Calculated properties

monoclinic ordered Hf$_{0.5}$Zr$_{0.5}$Si$_{0.5}$Ge$_{0.5}$ [Pm], (001) biaxial strain, ε = +2% / PBEsol / density of states within about 0.2 eV of the Fermi level 0.294 states/eV per atom / energy relative to the unstrained cell 10.24 meV/atom / mean in-plane stress, positive in tension 4.779 GPa
Ta2Ru3Co3 [Pmmm] / LDA (remark: doubtful: it includes the strain energy of another functional's geometry) / energy of formation -0.19 eV/atom
monoclinic Sn$_2$Ag$_3$Ni$_3$ [Pm], (001) biaxial strain, ε = +1% / PBEsol / density of states within about 0.2 eV of the Fermi level 0.524 states/eV per atom / energy relative to the unstrained cell 1.825 meV/atom / mean in-plane stress, positive in tension 1.978 GPa
orthorhombic ordered Ga$_{0.25}$Al$_{0.75}$N [Pmm2] / MACE-MPA-0 (machine-learned potential) / volume 10.3 Å³/atom
tetragonal ordered KTa$_{0.5}$Nb$_{0.5}$O$_3$ [P4/mmm], (001) biaxial strain, ε = +2% / PBEsol / lattice constant a 4.067 Å / lattice constant c 7.924 Å / density 5.676 g/cm³ / mean distance to the nearest neighbour 2.172 Å / shortest distance from Nb to its first shell of neighbours 1.978 Å / longest distance from Nb to its first shell of neighbours 2.034 Å
HfNF [F-43m] / AM05 (remark: doubtful) / hole mass (harmonic mean over directions) 1.274 m_e
AuCu3-type In$_3$Sc / r²SCAN+rVV10 (remark: doubtful) / mean Fermi velocity 6.109 10⁵ m/s
α-Hf / PBE / resistivity times mean free path, ρλ (in the basal plane) 15.16 10⁻¹⁶ Ω m² / resistivity times mean free path, ρλ (along c) 11.75 10⁻¹⁶ Ω m²
ZrTi3O8 [P-4m2] / rigid-ion Morse (force field) / volume 12.2 Å³/atom
tetragonal Ge$_2$BC$_2$ [I4/mmm] / r²SCAN+SOC / density of states within about 0.2 eV of the Fermi level 0.150 states/eV per atom
tetragonal AlGa$_2$PAs$_2$ [I-4m2], uniaxial ε_[100] = +1.5%, ε$_⊥$ = 0 / PBEsol / mean distance to the nearest neighbour 2.420 Å / shortest distance from P to its first shell of neighbours 2.387 Å / longest distance from P to its first shell of neighbours 2.400 Å
Al2GaNP2 [P3m1], at 3 GPa / PBE / volume 17.1 Å³/atom
orthorhombic BeBr$_2$ [Ibam] / LDA / calculated smallest direct gap 5.108 eV
monoclinic WSnO$_5$ [Pm], (001) biaxial strain, ε = +0.5% / PBEsol / longest distance from O to its first shell of neighbours 2.160 Å / strain normal to the (001) plane -0.087 %
CuPt-ordered Ga2AsSb [R3m], +1.5% uniaxial strain along [0001] / r²SCAN / lattice constant a 4.167 Å / lattice constant c 20.79 Å / density 5.356 g/cm³ / mean distance to the nearest neighbour 2.520 Å / shortest distance from As to its first shell of neighbours 2.474 Å / longest distance from As to its first shell of neighbours 2.531 Å
NaLiNb2O6 [R3] / PET-OMat-S (machine-learned potential) / volume 12.0 Å³/atom
cubic InN [F-43m], +1% uniaxial deformation along [111] / GFN1-xTB (tight binding) (remark: without LO-TO splitting) / top optical phonon 423 cm-1; vs lab value: InN (F-43m): highest zone-centre phonon = 457 cm⁻¹ (film, Raman scattering)
trigonal RbCs$_5$F$_6$ [P-3m1] / PBE+D3(BJ) / mean electron mass 0.66 m_e
tetragonal SnRuSr$_2$O$_6$ [I4/m], +1% (100) biaxial strain, out-of-plane dimension fixed / PBE (remark: not the ground state) / density of states within about 0.2 eV of the Fermi level 0.410 states/eV per atom / spin polarisation near the Fermi level -99.17 % / largest spin moment on one atom 1.420 μB / energy relative to the unstrained cell 2.364 meV/atom / mean in-plane stress, positive in tension 3.249 GPa
polar orthorhombic HfO$_2$ [Pca2$_1$] / PBE (remark: doubtful: it includes the strain energy of another functional's geometry) / energy of formation -3.60 eV/atom; vs lab value: HfO2 (phase not stated): formation enthalpy = -1094 kJ/mol
orthorhombic NbY$_3$O$_7$ [Cmmm], under an applied pressure of 20 GPa / PBE / hole mass (harmonic mean over directions) 1.479 m_e
orthorhombic Pt$_6$Co$_5$Fe [Cmmm], (001) biaxial strain, ε = +1.5% / EAM (force field) / energy relative to the unstrained cell 5.555 meV/atom / mean in-plane stress, positive in tension 4.644 GPa
La3AlC [Pm-3m], +3% biaxial strain in the (001) plane, other dimensions held / PBEsol / density of states within about 0.2 eV of the Fermi level 0.792 states/eV per atom
monoclinic NbFeCo$_2$O$_6$ [P2$_1$/c] / r²SCAN / net moment 0.10 μB/atom
orthorhombic MnOF [Pnma], (100) biaxial strain, ε = -1% / rev-vdW-DF2 / net moment 1.33 μB/atom
orthorhombic FeSbO$_4$ [Cmmm], -1.2% uniaxial deformation along [010] / r²SCAN / highest zone-centre vibration of the computed cell 755.2 cm⁻¹ / largest spin moment on one atom 3.946 μB / energy relative to the unstrained cell 1.351 meV/atom / uniaxial stress, positive in tension -3.295 GPa
trigonal AlGa$_2$P$_3$ [P3m1], (11-20) biaxial strain, ε = -0.5% / MACE-MPA-0 (machine-learned potential) / volume 20.7 Å³/atom
orthorhombic AlB$_2$N$_3$ [Cmc2$_1$] / PBE / calculated band gap 4.23 eV
tetragonal NbVCN [P4/mmm] / PBEsol / density of states within about 0.2 eV of the Fermi level 0.554 states/eV per atom / mean Fermi velocity 5.273 10⁵ m/s
cubic KCsTeCl$_6$ [F-43m], uniaxial ε_[110] = +2%, ε$_⊥$ = 0 / PBE / mean distance to the nearest neighbour 2.796 Å / shortest distance from Cl to its first shell of neighbours 2.558 Å / longest distance from Cl to its first shell of neighbours 2.565 Å
tetragonal ordered In$_{0.5}$Ga$_{0.5}$P$_{0.5}$Sb$_{0.5}$ [I-4m2] / PBE / volume 28.2 Å³/atom
Mo$_3$S$_4$Se$_2$, isolated sheet, +0.5% equibiaxial in-plane strain / Stillinger-Weber (force field) / lowest optical phonon at the zone centre (negative if imaginary) 108.3 cm⁻¹